Formula & Space group & Case & Functional & Remark & Result & experiment \\
\hline
Ge₄Si₃ & #160 & - & PBEsol & - & effective mass of electrons 0.25 m₀ & - \\
ReWS₂Se₂ & #187 & +1.6% biaxial strain in the (11-20) plane & PBE+D3(BJ) & - & lattice parameter along the a axis 3.186 Å; lattice constant c 12.84 Å; ρ 8.797 g cm⁻³; mean NN distance 2.473 Å; smallest first-neighbour distance of tungsten 2.411 Å; longest W–neighbour distance in the first coordination sphere 2.423 Å & - \\
Ni3Cu3Sn2 & Pmm2 & at 4 GPa & PET-OMat-S (machine-learned potential) & - & volume 13.2 Å³ per atom & - \\
BiSeS & #12 & - & vdW-DF-C09 & - & volume 25.2 Å³ per atom & - \\
Ni₉Fe₂Mn & #164 & +1.5% biaxial strain in the (0001) plane & PBE & - & lattice parameter along the a axis 5.098 Å; lattice constant c 6.103 Å; ρ 8.402 g cm⁻³; mean NN distance 2.499 Å; smallest first-neighbour distance of iron 2.500 Å; longest Fe–neighbour distance in the first coordination sphere 2.549 Å & - \\
Rb2PbO3 & Cmc21 & - & vdW-DF-cx & - & volume 20.6 Å³ per atom & volume 20.34 Å³/atom (diffraction) \\
Ga₂Mg₄O₇ & #194 & at 4 GPa & MACE-MPA-0 (machine-learned potential) & - & volume 11.4 Å³ per atom & - \\
TiSi₂O₆ & #5 & - & LDA & - & computed energy gap 4.31 eV & - \\
InGaP2 & Fdd2 & - & PBE & - & energy relative to the Pmn21 ordering -7.022 meV atom⁻¹ & - \\
AlYN₂ & #187 & - & r2SCAN0 & - & computed direct band gap 2.354 eV & - \\
Mg₃N₂O₈ & #14 & - & SevenNet-0 (machine-learned potential) & - & lowest optical phonon frequency at Γ (imaginary shown as negative) 102.6 1/cm & - \\
Sn₂SiS₄ & #14 & +4.5% uniaxial strain along [010] & rev-vdW-DF2 & - & total energy per atom referenced to zero strain 3.382 meV atom⁻¹; σ_uniaxial (tensile > 0) 1.021 GPa & - \\
VRuO₄ & #14 & +1% biaxial strain in the (001) plane & PBEsol & - & computed energy gap 0.00 eV & - \\
TiNaNBr & #160 & +3% biaxial strain in the (0001) plane & PBEsol & - & strain along the (0001) plane normal -1.266 % & - \\
ScGe₂SbSe₅ & #156 & - & r2SCANh & - & computed direct band gap 1.183 eV & - \\
MoWCSi & #156 & +1% biaxial strain in the (0001) plane & PBEsol & - & strain along the (0001) plane normal -0.664 % & - \\
WHfO₄ & #123 & +1.5% uniaxial strain along [001] & PBEsol & - & mean ε_trans -0.290 % & - \\
LiNa₃S₄ & #164 & -2.4% biaxial strain in the (0001) plane & vdW-DF-cx & - & hole effective mass mh* harmonically averaged over directions 1.420 m₀ & - \\
Mg₃PH₃ & #221 & - & PET-OMat-S (machine-learned potential) & - & volume 16.0 Å³ per atom & - \\
MoZrN₂ & #166 & - & PET-OMAD-S (machine-learned potential) & - & B0 282 GPa & - \\
NbCu₃Se₃S & #160 & -1% biaxial strain in the (11-20) plane & PBE & doubtful & effective mass of electrons 1.11 m₀ & - \\
Fe3PtB4 & Imm2 & - & PBE & - & average DOS within approximately ±0.2 eV of the Fermi level 0.537 states/eV per atom; spin polarization near the Fermi level -61.22 %; largest local magnetic moment (spin contribution) 1.450 Bohr magnetons & - \\
Ga3AlP3As & Cm & +3% uniaxial strain along [010], other dimensions held & HSE06@PBE & - & computed direct band gap 2.039 eV & - \\
Li₂HN & #160 & - & HSE03 & - & computed direct band gap 3.792 eV & - \\